Computed values

MACE-MPA-0 (machine-learned potential) run on P₄Ru [C222₁] (remark: without LO-TO splitting) finished: maximum zone-center phonon frequency (no LO-TO splitting) = 454 1/cm
PBEsol run on Ca₂O₂Se₂Zr [I4/mmm] finished: average volume per atom = 18.6 A^3/atom
r2SCAN run on Fe3GaN [Cmcm], +1% biaxial strain in the (001) plane finished: mean density of states in a window of roughly ±0.2 eV centred on E_F = 0.705 states/eV per atom, spin polarization around the Fermi energy = -34.90 %, highest spin moment of any atom = 2.397 μ_B, strain energy per atom = 1.466 meV per atom, direction-averaged in-plane stress σ_ip (positive for tension) = 2.024 GPa
PET-OMat-S (machine-learned potential) run on SbAl3N4 [Cm] finished: Voigt–Reuss–Hill shear modulus = 29.47 GPa, Young's modulus E in the Hill approximation = 77.25 GPa, ν_H = 0.311, v_L (polycrystal) = 5.409 km/s, transverse elastic wave velocity in the polycrystal = 2.835 km/s, elastic Debye temperature θ_D = 385.8 K
r2SCAN run on Al₃Ni₂ [I4/mmm] finished: mean density of states in a window of roughly ±0.2 eV centred on E_F = 0.248 states/eV per atom
LDA run on AgCr₄HgSe₈ [F4̄3m], spins up-up-down-down finished: highest spin moment of any atom = 2.658 μ_B, relative energy (ferromagnetic start = 0) = 82.15 meV per Cr atom
r2SCAN run on BaTiPb2O6 [P4mm] finished: conduction-band effective mass = 0.25 m_0
r2SCAN run on AlGa₂In₃P₆ [Pm] finished: conduction-band effective mass = 0.13 m_0
vdW-DF-C09 run on AsCa [P6̄2m] finished: mean density of states in a window of roughly ±0.4 eV centred on E_F = 0.121 states/eV per atom
MACE-MPA-0 (machine-learned potential) run on CuAuIn3 [P2/m] finished: compression modulus = 52 GPa
HSE12s run on C10H8Br2Fe [P21], at 2 GPa finished: calculated band-gap energy = 5.46 eV
PBEsol+D3 run on C₁₀H₁₂N₄O₅S [P1] finished: calculated direct gap E_g,dir = 3.245 eV
r2SCAN run on Rb2AgRuF6 [Fm-3m] finished: average volume per atom = 16.6 A^3/atom
PBEsol run on Sc2W2BC2 [P1], +1.6% biaxial strain in the (001) plane finished: average volume per atom = 13.3 A^3/atom
vdW-DF-cx run on CdP2 [Pna21] finished: conduction-band effective mass = 0.50 m_0
PBEsol run on AsBOV [P4/nmm] finished: net magnetization = 0.66 μB per atom
WC run on Cs2LiVI6 [P-3m1] finished: net magnetization = 0.20 μB per atom
rVV10 run on TiWN [P4/nmm] finished: calculated band-gap energy = 0.00 eV
PBEsol run on HfNi₃Pt₃Ti [Fmmm] finished: average volume per atom = 13.6 A^3/atom
HSE06 run on B₂In₂N₅Sc [Cm] finished: calculated direct gap E_g,dir = 2.515 eV
PET-OMAD-S (machine-learned potential) run on Ag₃Sn₄ [R3̄m] finished: elastic constant C11 = 79.24 GPa, elastic constant C12 = 54.26 GPa, elastic constant C13 = 56.29 GPa, elastic constant C33 = 74.12 GPa, elastic constant C44 = 1.80 GPa
r2SCAN run on PoSe₃ [Im3̄m], +0.75% biaxial strain in the (001) plane finished: mean density of states in a window of roughly ±0.2 eV centred on E_F = 0.570 states/eV per atom, Fermi-surface average of v_F = 12.75 10⁵ m/s, strain energy per atom = 0.740 meV per atom, direction-averaged in-plane stress σ_ip (positive for tension) = 0.873 GPa
PBEsol run on TiVGe [I4/mmm], +2.25% shear strain between [100] and [001] finished: mean density of states in a window of roughly ±0.2 eV centred on E_F = 0.580 states/eV per atom, strain energy per atom = 1.928 meV per atom, stress in shear = 1.878 GPa
r2SCAN+D3(BJ) run on ThNF [R-3m] finished: calculated band-gap energy = 2.59 eV [observed: band gap 3.0 eV (approximate experimental value)]